DFT results

LDA run on FeB-type HfSi finished: density of states within about 0.4 eV of the Fermi energy = 0.284 states/eV per atom
PET-MAD-S 1.6 (machine-learned potential) run on PbCl2-type BaCl2, (001) slab, thickness t = 14.0 Å finished: γ_surf = 0.3 J m-2
GGA-PBEsol run on LaFeSi, (100)-cut slab, slab thickness of about 8 Å, indexed in the ordered cell, La atoms nearest the surface replaced with Li finished: density of states within about 0.2 eV of the Fermi energy = 0.805 states/eV per atom, spin polarization ratio near the Fermi energy = -35.01 %, largest local magnetic moment (spin contribution) = 1.589 μB
GGA-PBE run on WRuO4 [P-42_1m], (100) slab, thickness t = 4.8 Å finished: E_vac − E_VBM = 5.1 eV
r²SCAN run on MgCdZr2Ni4In2 [Amm2] (remark: doubtful: the cell and its end members may not have kept one structure) finished: ΔE_mix vs. Cmmm MgZrNi2In and Cmmm CdZrNi2In = -1.250 meV per atom
r²SCAN+rVV10 run on 1T-TiSe2, 2D form, 1-layer slab finished: density of states within about 0.2 eV of the Fermi energy = 0.222 states/eV per atom
LAK run on ScInAl2N4 [R-3m], (11-20) slab, thickness t = 6.2 Å finished: E_vac − E_VBM = 4.7 eV
r²SCAN run on KZnF3 fluoroperovskite finished: theoretical energy band gap = 4.4 eV
rigid-ion Morse (force field) run on Ba3Zr2SnO9 [P-3m1] finished: bulk elastic modulus = 170 GPa
LDA run on GeSSe [P3m1], 2D form, 2 monolayers finished: electron work function = 6.0 eV
GGA-PBEsol run on W2MoS4Se2, 2D form finished: average electron effective mass = 0.44 m0
PET-OMat-S (machine-learned potential) run on Ge5Si5C2 [Pm], Sb_Ge (site 2 of 5), 1 in every 20 substituted finished: ΔE_sub = 0.2 eV
GGA-PBE run on Ge3Sn2SiN8 [C2] (remark: doubtful) finished: harmonic mean of the directional hole effective masses = 1.642 m0
r²SCAN run on Mo [Im-3m], (110) surface, 6.6 Å film finished: electron work function = 4.7 eV [lab value: work function 4.95 eV ((110) face)]
MS2 run on rutile-type ZrO2 [P4_2/mnm], (100) slab, thickness t = 9.7 Å finished: EA = 3.4 eV [lab value: ZrO2 (phase not stated): electron affinity 2.4 eV]
r²SCAN run on Ga4Al2P5N [C2] finished: lattice parameter a = 5.301 Å, lattice parameter b = 15.73 Å, unit-cell edge length c = 5.297 Å